DFT results

- CsIBr6 (P-1), initial space group P-1: AM05 calculated E_gap 1.67 eV
- tetragonal GaAgS2, ε_biax = +1.6% in the (110) plane, all other strains zero: RS-DDH calculated E_gap 2.08 eV; vs expt.: unstrained GaAgS2 (I-42d): band gap 2.7 eV (77 K, photoluminescence excitation)
- RbYbBr3 (Pm-3m): r2SCAN+SOC cell volume per atom 35.4 A^3/atom
- MnNi2 (P-3m1): DFT (PBEsol) (remark: not the ground state) cell volume per atom 10.9 A^3/atom
- AlSCl (R3m): PET-MAD-S 1.6+D3(BJ) (machine-learned potential) elastic stiffness constant C44 6.44 GPa, Voigt-Reuss-Hill Poisson ratio ν_VRH 0.266
- W6Hf7O30 (P3): DFT-LDA formation energy from the elements -3.09 eV atom⁻¹
- MnSr3N3 (P6_3/m), FM state: DFT (PBEsol) formation energy from the elements -0.86 eV atom⁻¹
- SnAl2SrBa2S9 (P-3m1): MACE-MPA-0 (machine-learned potential) (remark: without LO-TO splitting) ω_max(Γ) 350 cm⁻¹
- C5H12Cl2N2Pd (P2_12_12_1), at 4.5 gigapascals: r2SCAN meta-GGA m_e* 5.07 m0
- Hf4CrAlN2 (P-6m2): r2SCAN meta-GGA (remark: doubtful) DOS within ~0.2 eV of E_F 1.031 states/eV per atom
- TaW3B4 (Amm2), ε_biax = +3% in the (100) plane, all other strains zero: DFT (PBEsol) DOS within ~0.2 eV of E_F 0.349 states/eV per atom, strain energy 43.27 meV per atom, mean in-plane stress (negative in compression) 20.66 GPa
- NiScO3 (R-3c): DFT (PBEsol) (remark: doubtful) cell volume per atom 9.5 A^3/atom
- CuPt (C2/m): RPA@r2SCAN formation energy from the elements -0.14 eV atom⁻¹
- Tl2SnCl6 (Fm-3m): DFT (PBEsol) formation energy from the elements -1.05 eV atom⁻¹
- AgVI4 (C2): DFT (PBEsol) formation energy from the elements -0.47 eV atom⁻¹
- ordered In0.8Ga0.2As (I-4): PBE0 calculated min. direct gap 1.047 eV; vs expt.: In0.8Ga0.2As (alloy, zinc blende, F-43m): band gap 0.52 eV (film, 300 K, photoluminescence)
- CdAu6Mn (C2/m): MACE-MPA-0 (machine-learned potential) lowest Γ-point phonon frequency excluding acoustic modes (imaginary reported as negative) 45.23 cm⁻¹
- In2AlSbAs2 (Imm2): DFT (PBEsol) lowest Γ-point phonon frequency excluding acoustic modes (imaginary reported as negative) 43.47 cm⁻¹
- Pd2La (Fd-3m): HSE06 hybrid DFT cell volume per atom 20.1 A^3/atom
- In2AgF7 (R-3m): DFT (PBEsol) m_e* 0.39 m0
- Al2InZnMg (I4mm): rMS-RPBEl calculated E_gap 0.00 eV
- Au7Cr3 (C2/m): r2SCAN meta-GGA (remark: not the ground state) DOS within ~0.2 eV of E_F 0.379 states/eV per atom, spin polarization P close to the Fermi level 19.06 %, largest local magnetic moment (spin contribution) 4.013 μ_B
- W2RuCo5 (Amm2), +3% uniaxial strain along [010]: PET-OMat-S (machine-learned potential) cell volume per atom 12.2 A^3/atom
- Si6C5Sn (P3m1): HSE06 hybrid DFT DOS within ~0.4 eV of E_F 0.174 states/eV per atom
- Sc2SbSe (R-3m), under biaxial strain of -1.2% in the (11-20) plane: r2SCAN meta-GGA calculated E_gap 0.00 eV
- V5Ge3 (P6_3/mcm), ε_[1-100] = -1%, uniaxial: r2SCAN meta-GGA (remark: doubtful) DOS within ~0.4 eV of E_F 0.692 states/eV per atom, spin polarization P close to the Fermi level 12.68 %, largest local magnetic moment (spin contribution) 1.102 μ_B, strain energy 1.090 meV per atom, stress along the uniaxial loading direction (positive for tension) -2.428 GPa
- Ti3VRu2Si4 (Amm2), +3% uniaxial strain along [010]: r2SCAN meta-GGA lattice constant a 3.783 Å, b lattice parameter 9.001 Å, lattice parameter c 8.533 Å, theoretical density 5.818 g cm⁻³, mean nearest-neighbor separation 2.450 Å, minimum first-shell coordination distance d_min of V 2.493 Å
- HfAl2BaO6 (P2_1/c), at 2.5 gigapascals: PET-OMAD-S (machine-learned potential) cell volume per atom 13.2 A^3/atom
- ZnRh2Hf2 (Immm), at the lattice parameters of Hf2Co2Zn: r2SCAN meta-GGA mean nearest-neighbor separation 2.486 Å, average Rh-site bond length (10 nearest neighbors) 2.624 Å
- C2Cl4N3P (Cmcm), at 0.5 GPa: DD-RSH-CAM calculated min. direct gap 7.156 eV
- UK2O4 (I4/mmm): DFT (PBEsol) (remark: without LO-TO splitting) ω_max(Γ) 684 cm⁻¹
- YNi3Si2 (P6/mmm): AM05 formation energy from the elements -0.80 eV atom⁻¹